{"formula": "trigonal Pm2Y2O5Se", "sg": "P-3m1", "xc": "DFT-HSE06", "remark": "4f levels left out", "computed smallest direct band-gap energy Eg,dir [eV]": 3.52, "computed band gap including spin-orbit coupling [eV]": 3.05}
{"formula": "Ag3VS4", "sg": "P-43m", "xc": "DFT-HSE06", "computed smallest direct band-gap energy Eg,dir [eV]": 1.94, "computed band gap including spin-orbit coupling [eV]": 1.71}
{"formula": "rhombohedral Mg2In2Se5", "sg": "R3m", "xc": "r2SCAN+U+rVV10", "computed smallest direct band-gap energy Eg,dir [eV]": 0.95}
{"formula": "rhombohedral InAlO3", "sg": "R3c", "xc": "DFT-HSE06", "computed smallest direct band-gap energy Eg,dir [eV]": 4.22, "computed band gap including spin-orbit coupling [eV]": 4.22, "crystal density [g/cm³]": 6.22, "decomposition energy (negative if stable) [meV per atom]": 67}
{"formula": "trigonal CsYZn2Te4", "sg": "P-3m1", "xc": "HSE06+D3", "computed smallest direct band-gap energy Eg,dir [eV]": 1.81, "computed band gap including spin-orbit coupling [eV]": 1.26, "crystal density [g/cm³]": 5.55, "decomposition energy (negative if stable) [meV per atom]": 71}
{"formula": "rhombohedral Ag3BiS3", "sg": "R3c", "xc": "DFT-HSE06", "computed smallest direct band-gap energy Eg,dir [eV]": 2.42, "computed band gap including spin-orbit coupling [eV]": 1.55, "crystal density [g/cm³]": 6.30, "decomposition energy (negative if stable) [meV per atom]": 12}
{"formula": "tetragonal KAgS", "sg": "P4/nmm", "xc": "DFT-HSE06", "computed smallest direct band-gap energy Eg,dir [eV]": 1.75, "computed band gap including spin-orbit coupling [eV]": 1.74}
{"formula": "tetragonal SrCaW2O8", "sg": "I-4", "xc": "DFT-HSE06", "computed smallest direct band-gap energy Eg,dir [eV]": 5.87}
{"formula": "monoclinic B5As3S3", "sg": "Cc", "xc": "DFT-HSE06", "computed smallest direct band-gap energy Eg,dir [eV]": 2.22, "computed band gap including spin-orbit coupling [eV]": 2.10}
{"formula": "CuPt-ordered Ga2AsP", "sg": "R3m", "xc": "DFT-HSE06", "computed smallest direct band-gap energy Eg,dir [eV]": 1.81, "computed band gap including spin-orbit coupling [eV]": 1.71, "crystal density [g/cm³]": 4.71, "decomposition energy (negative if stable) [meV per atom]": 11, "measured": "Ga2AsP (alloy, F-43m): band gap = 2.0 eV (300 K); GaP0.5As0.5 (alloy, F-43m): smallest direct gap = 2.04 eV (polycrystal, 1e+17 carriers per cm³, 300 K, electroreflectance)"}
{"formula": "UB6O12", "sg": "R-3", "xc": "DFT-HSE06", "computed smallest direct band-gap energy Eg,dir [eV]": 3.80, "computed band gap including spin-orbit coupling [eV]": 3.60}
{"formula": "rhombohedral Y3Zr4O12F", "sg": "R3", "xc": "DFT-HSE06", "computed smallest direct band-gap energy Eg,dir [eV]": 6.10, "computed band gap including spin-orbit coupling [eV]": 5.92, "crystal density [g/cm³]": 5.76, "decomposition energy (negative if stable) [meV per atom]": 11}